First-principles data

* SbO(AsO4) in C2/c, monoclinic: DFT-r2SCAN average Sb vibrational frequency ωav 237 cm⁻¹, average As vibrational frequency ωav 338 cm⁻¹, average O vibrational frequency ωav 478 cm⁻¹
* La2SnS5 (lanthanum tin sulfide) in Pbam, orthorhombic: DFT-r2SCAN average phonon frequency ⟨ω⟩ 181 cm⁻¹, ΘD from the first moment of the phonon DOS 348 K, maximum phonon gap width Δω_max 0 cm⁻¹, phonon zero-point energy EZP 33.7 meV atom⁻¹, cV(298 K) 0.333 J/g·K
* Zn2TeS in P-4m2: DFT-r2SCAN average Zn vibrational frequency ωav 141 cm⁻¹, average Te vibrational frequency ωav 124 cm⁻¹, average S vibrational frequency ωav 246 cm⁻¹
* BaSr2S3 in Immm: r2SCAN+rVV10 average Ba vibrational frequency ωav 97 cm⁻¹, average Sr vibrational frequency ωav 116 cm⁻¹, average S vibrational frequency ωav 193 cm⁻¹
* SrCaSn2O6 (strontium calcium tin oxide) in Pmn21, orthorhombic: DFT-r2SCAN average Sr vibrational frequency ωav 147 cm⁻¹, average Ca vibrational frequency ωav 201 cm⁻¹, average Sn vibrational frequency ωav 219 cm⁻¹, average O vibrational frequency ωav 409 cm⁻¹
* Ca2MgAsP in Cmc21, orthorhombic: DFT-r2SCAN average Ca vibrational frequency ωav 167 cm⁻¹, average Mg vibrational frequency ωav 254 cm⁻¹, average As vibrational frequency ωav 141 cm⁻¹, average P vibrational frequency ωav 233 cm⁻¹
* Zr4CuP (zirconium copper phosphide) in P4/mcc, tetragonal: DFT-r2SCAN average Zr vibrational frequency ωav 150 cm⁻¹, average Cu vibrational frequency ωav 155 cm⁻¹, average P vibrational frequency ωav 262 cm⁻¹
* Na3FeO3 (sodium iron oxide) in P21/c, monoclinic: r2SCAN+U average Na vibrational frequency ωav 204 cm⁻¹, average Fe vibrational frequency ωav 275 cm⁻¹, average O vibrational frequency ωav 376 cm⁻¹
* Ba4InTaO8 (barium indium tantalum oxide) in Cmmm, orthorhombic: DFT-r2SCAN average Ba vibrational frequency ωav 104 cm⁻¹, average In vibrational frequency ωav 184 cm⁻¹, average Ta vibrational frequency ωav 181 cm⁻¹, average O vibrational frequency ωav 354 cm⁻¹
* Cr4SnS8 in F-43m: DFT-r2SCAN average phonon frequency ⟨ω⟩ 244 cm⁻¹, ΘD from the first moment of the phonon DOS 469 K, maximum phonon gap width Δω_max 10 cm⁻¹, phonon zero-point energy EZP 45.4 meV atom⁻¹, cV(298 K) 0.489 J/g·K
* Co2CrGa in Fm-3m: DFT-r2SCAN average Co vibrational frequency ωav 208 cm⁻¹, average Cr vibrational frequency ωav 233 cm⁻¹, average Ga vibrational frequency ωav 198 cm⁻¹
* ZnSnSb2 in I-42d: r2SCAN+rVV10 average phonon frequency ⟨ω⟩ 129 cm⁻¹, ΘD from the first moment of the phonon DOS 247 K, maximum phonon gap width Δω_max 0 cm⁻¹, phonon zero-point energy EZP 23.9 meV atom⁻¹, cV(298 K) 0.224 J/g·K; vs experiment: Debye temperature 243 K (polycrystal, from elastic constants, from pulse-echo speeds of sound extrapolated to zero porosity)
* Ti2FePtSb2 (titanium iron platinum antimonide) in I-42d, tetragonal: DFT-r2SCAN average Ti vibrational frequency ωav 233 cm⁻¹, average Fe vibrational frequency ωav 240 cm⁻¹, average Pt vibrational frequency ωav 126 cm⁻¹, average Sb vibrational frequency ωav 160 cm⁻¹
* MoTe2 (molybdenum telluride) in P-6m2, hexagonal: r2SCAN+rVV10 average Mo vibrational frequency ωav 205 cm⁻¹, average Te vibrational frequency ωav 135 cm⁻¹
* SrPtTeO6 in P312, trigonal: DFT-r2SCAN average Sr vibrational frequency ωav 132 cm⁻¹, average Pt vibrational frequency ωav 201 cm⁻¹, average Te vibrational frequency ωav 254 cm⁻¹, average O vibrational frequency ωav 473 cm⁻¹
* Ca3Rh(CN)3 in P63/m, hexagonal: DFT-r2SCAN average Ca vibrational frequency ωav 175 cm⁻¹, average Rh vibrational frequency ωav 188 cm⁻¹, average C vibrational frequency ωav 701 cm⁻¹, average N vibrational frequency ωav 509 cm⁻¹
* RbCuBr3 in I4/mmm: r2SCAN+rVV10 average phonon frequency ⟨ω⟩ 96 cm⁻¹, ΘD from the first moment of the phonon DOS 184 K, maximum phonon gap width Δω_max 45 cm⁻¹, phonon zero-point energy EZP 17.8 meV atom⁻¹, cV(298 K) 0.313 J/g·K
* Ba4SnP4 (barium tin phosphide) in P42/nmc, tetragonal: r2SCAN+rVV10 average Ba vibrational frequency ωav 79 cm⁻¹, average Sn vibrational frequency ωav 142 cm⁻¹, average P vibrational frequency ωav 195 cm⁻¹
* Ba5Ru2O9Br2 in P63/mmc, hexagonal: DFT-r2SCAN average Ba vibrational frequency ωav 99 cm⁻¹, average Ru vibrational frequency ωav 259 cm⁻¹, average O vibrational frequency ωav 377 cm⁻¹, average Br vibrational frequency ωav 76 cm⁻¹
* Ag2Zn3F8 (silver zinc fluoride) in C2/m, monoclinic: DFT-r2SCAN average Ag vibrational frequency ωav 78 cm⁻¹, average Zn vibrational frequency ωav 185 cm⁻¹, average F vibrational frequency ωav 268 cm⁻¹
* LiSiBO4 in I-4, tetragonal: DFT-r2SCAN average Li vibrational frequency ωav 365 cm⁻¹, average Si vibrational frequency ωav 602 cm⁻¹, average B vibrational frequency ωav 851 cm⁻¹, average O vibrational frequency ωav 570 cm⁻¹
* Bi2Mg4O9 in P-3c1: DFT-r2SCAN average Bi vibrational frequency ωav 156 cm⁻¹, average Mg vibrational frequency ωav 317 cm⁻¹, average O vibrational frequency ωav 431 cm⁻¹
* cubic SrMn7O12: r2SCAN+U average Sr vibrational frequency ωav 155 cm⁻¹, average Mn vibrational frequency ωav 272 cm⁻¹, average O vibrational frequency ωav 396 cm⁻¹
* Rb2MgTe2 (rubidium magnesium telluride) in Ibam, orthorhombic: r2SCAN+rVV10 average Rb vibrational frequency ωav 66 cm⁻¹, average Mg vibrational frequency ωav 231 cm⁻¹, average Te vibrational frequency ωav 80 cm⁻¹